Computed values

At the PBE level, CaZn₃O₄ (Amm2) shows a cell volume per atom of 14 Å³ per atom.
According to PBE, Li₂GaInI₆ (Fm-3m) has a cell volume per atom of 42 Å³ per atom.
According to PBE, Ga₃PSb₂ (P3m1) has a mass per unit volume of 4.975 g/cm^3, an avg. NN distance rNN of 2.535 Å, a lattice parameter along the a axis of 4.237 Å, a c-axis lattice parameter of 10.38 Å and an average distance from the P site to its 4 nearest neighbors of 2.502 Å.
When SnSe (Pnma) is measured, a = 11.48, b = 4.15, c = 4.43 Å (orthorhombic Pnma layered, ceramic, 300 K, Pnma setting, XRD, on the paper's own axes) and the density is 6.18 g/cm³ (theoretical (fully dense) density). At the rev-vdW-DF2 level, orthorhombic SnSe (Pnma) shows a lattice parameter along the a axis of 11.71 Å, a b lattice parameter of 4.208 Å, a c-axis lattice parameter of 4.439 Å, a mass per unit volume of 6.000 g/cm^3, an avg. NN distance rNN of 2.777 Å and a minimum first-shell coordination distance d_min of Sn of 2.777 Å.
At the PBE level, FePdB (Cm) shows a DOS near EF (about ±0.4 eV) of 0.665 states/eV per atom, a spin polarization P close to the Fermi level of -43.38 % and a maximum local spin moment of 2.443 Bohr magnetons.
Experiment gives Ni3Al (Pm-3m) a density of 7.5 g/cm³ and a = 3.57 Å (γ'). According to PBEsol, γ′-Ni₃Al (Pm-3m) has a mass per unit volume of 7.732 g/cm^3, an avg. NN distance rNN of 2.489 Å, a lattice parameter along the a axis of 3.520 Å and an average distance from the Al site to its 12 nearest neighbors of 2.489 Å.
Experimentally, SnO2 (cassiterite, P42/mnm) has a static permittivity of 14 (natural mineral grains). At the PBEsol level, anatase-type SnO₂ shows a total (electronic + ionic) dielectric constant of 10.
Measurements on Mo0.5W0.5S2 (alloy, P63/mmc) find a smallest direct gap of 1.86 eV (300 K, A exciton transition energy, exciton binding not added). According to LDA, WMoS4 (P-6m2) has a computed minimum direct band gap of 1.536 eV.
At the PBE level, InAl₂P₃ (P3m1) (under 8 GPa pressure) (remark: without LO-TO splitting) shows an ω_max(Γ) of 476 cm⁻¹.
At the PBEsol level, Mn₂FePtNi₄ (Pmm2) shows a DOS near EF (about ±0.2 eV) of 1.186 states/eV per atom, a spin polarization P close to the Fermi level of 20.87 % and a maximum local spin moment of 3.118 Bohr magnetons.
Measurements on SnSSe (alloy, P-3m1) find a band gap of 1.59 eV (nanostructure, diffuse reflectance). At the PBE+D3(BJ) level, SnSSe (P6₃mc) shows a computed energy band gap of 0.6 eV.
According to PBEsol, L12 ScPd₃ (fixed LuPd₃ cell) has an elastic stiffness coefficient c44 of 76.04 GPa, a polycrystalline Poisson's ratio ν (Hill average) of 0.301, a vL (polycrystal) of 4.655 km s⁻¹, a polycrystalline transverse sound velocity of 2.483 km s⁻¹ and a θD from the mean sound velocity of 325.9 K.
According to PET-OMat-S (machine-learned potential), PtNiSi2 (P4mm) has a cell volume per atom of 13 Å³ per atom.
At the PBEsol level, Zr₂Al₃C₄ (P6₃/mmc) shows a formation energy of -0.5 eV per atom.
When TiN (Fm-3m) is measured, the volume is 9.51 Å³/atom (diffraction). At the RPBE level, rock-salt TiN (Fm-3m) shows a cell volume per atom of 10 Å³ per atom.
At the WC level, PtPb (P6₃/mmc) shows a DOS near EF (about ±0.2 eV) of 0.526 states/eV per atom.